DFT results

When Ni8 O23 Sr8 in #6 (pH: 14) is calculated with a Pourbaix diagram (r2SCAN+U, with tabulated energies of ions and oxides), the driving force to decompose in water at pH 14 and 1.6 V is 0.08 eV per atom, the share of its atoms other than O and H that dissolve or leave as gas at pH 14 and 1.6 V is 50 % and the volume of the solids with oxygen that it turns into at pH 14 and 1.6 V, over its own is 0.5.